Computed values

formula, space group, system, experiment, theory, remark, result
Na3LiS4, P-3m1, under biaxial strain of +2.4% in the (0001) plane, -, PET-MAD-S 1.6+D3(BJ) (machine-learned potential), -, "energy relative to the unstrained cell 6.070 meV/atom; mean in-plane stress, positive in tension 1.941 GPa"
PbSnSTe, Pmm2, "under biaxial strain of +3% in the (001) plane, other dimensions fixed", -, PBE, doubtful: the gap is so narrow that the bands may be inverted, mean electron effective mass 0.14 m_e
ZrCu2Hg, Fm-3m, -, -, PBE, -, bulk modulus 123 GPa
PtPb2, P31m, -, -, r2SCAN, -, density of states within about 0.4 eV of the Fermi level 0.515 states/eV per atom
Ca2SnZrO6, Fm-3m, -, -, r2SCAN, -, volume 13 Å³/atom
PbCdS2, P3m1, -, -, PBE, -, density 5.188 g/cm³; mean distance to the nearest neighbour 2.641 Å; lattice constant a 4.259 Å; lattice constant c 7.819 Å; mean distance from the S site to its first shell of neighbours 2.673 Å
Fe2CoNi2, I4mm, "ε_[001] = -1.2%, uniaxial", -, MEAM (force field), -, "energy relative to the unstrained cell 0.682 meV/atom; uniaxial stress, positive in tension -1.598 GPa"
LAO, I4/mcm, +4.5% [110]/[001] shear strain, -, r2SCAN, -, mean electron effective mass 0.65 m_e
NaCl-type scandium bismuthide, -, -, -, PBE, -, bulk modulus 59 GPa
WNiSi, Amm2, under 6 GPa, -, PBEsol, -, lattice constant a 7.549 Å; lattice constant b 4.761 Å; lattice constant c 7.965 Å; density 12.56 g/cm³; mean distance to the nearest neighbour 2.399 Å; shortest distance from Ni to its first shell of neighbours 2.232 Å
GaAlAsSb, P3m1, "under biaxial strain of +2% in the (0001) plane, other dimensions fixed", -, PBEsol, without LO-TO splitting, highest zone-center phonon frequency 304 cm-1
WMoN2, P-3m1, -, -, r2SCAN, doubtful: it includes the strain energy of another functional's geometry, energy relative to the Cm order 17.19 meV/atom
La3Sc, Imm2, "ε_[010] = -1.2%, uniaxial", -, BLYP, "doubtful: the average over energy may be far from the value at the Fermi level itself, and can even change the other way", density of states within about 0.2 eV of the Fermi level 1.890 states/eV per atom
CdMgTe2, P3m1, -, -, PBEsol, -, hole mass (harmonic mean over directions) 0.296 m_e
Zn4S2SeTe, P3m1, -, -, LDA, -, lowest optical phonon at the zone centre (negative if imaginary) 37.66 cm⁻¹
LiVCl4, I4_1md, -, -, PBEsol, -, net magnetic moment 0.3 μB/atom
lithium thioantimonate, P-43m, -, -, LDA, -, bulk modulus 10 GPa
In3GaS4, Cmmm, -, -, MACE-MPA-0 (machine-learned potential), -, volume 22 Å³/atom
gallium(III) selenide, P6_122, -, Ga2Se3 (Cc): volume 24.56 Å³/atom (diffraction), PBEsol, -, volume 25 Å³/atom
PbMoO5, Amm2, -, -, PBE, -, formation energy -1.3 eV/atom
AgAlSSe, Cc, -, -, PBE, -, calculated smallest direct gap 1.414 eV
Ge3Si, P-6m2, "ε_[0001] = +1%, uniaxial", -, r2SCAN, -, lattice constant a 3.946 Å; lattice constant c 13.18 Å; density 4.598 g/cm³; mean distance to the nearest neighbour 2.418 Å; shortest distance from Si to its first shell of neighbours 2.382 Å; longest distance from Si to its first shell of neighbours 2.419 Å
Al5GaN6, P4/mmm, -, -, LDA, -, volume 8 Å³/atom
rhombohedral trinickel disulfide, -, -, -, PBE, -, lowest optical phonon at the zone centre (negative if imaginary) 182.2 cm⁻¹
In6PAs4Sb, R3, -, -, MACE-MPA-0 (machine-learned potential), -, formation energy -0.2 eV/atom
rock-salt gallium nitride, -, -, "GaN (P63mc): Young's modulus 323 GPa (single crystal, 298 K), Poisson's ratio 0.18 (single crystal, 298 K), longitudinal speed of sound 7.8 km/s (from the single-crystal elastic constants), transverse speed of sound 4.444 km/s (single crystal, average of measured single-crystal elastic constants); GaN (hexagonal, P63mc): shear modulus 121 GPa (Voigt average of measured single-crystal stiffnesses)", GFN1-xTB (tight binding), -, shear modulus (Hill average) 67.15 GPa; Young's modulus (Hill average) 169.6 GPa; energy relative to the wurtzite structure 383.6 meV/atom; Poisson's ratio (Hill average) 0.263; longitudinal speed of sound in a polycrystal 5.746 km/s; transverse speed of sound in a polycrystal 3.261 km/s
Ta4Nb3C7, R-3m, under biaxial strain of -1.5% in the (0001) plane, -, PBEsol, -, volume 11 Å³/atom
ZrHfSiGe, Pm, -, -, PET-MAD-S 1.6 (machine-learned potential), -, volume 18 Å³/atom
HfZrSiO6, P3m1, -, -, r2SCAN, -, volume 10 Å³/atom
HfWO4, P4/mmm, +0.75% uniaxial strain along [001], -, PBEsol, -, calculated band gap 0.0 eV
Ir4Ni4Ge3Si5, Pm, +5.4% [100]/[001] shear strain, -, r2SCAN, -, density of states within about 0.4 eV of the Fermi level 0.313 states/eV per atom
alpha-sodium disulfide, -, -, -, PBE, -, bulk modulus 27 GPa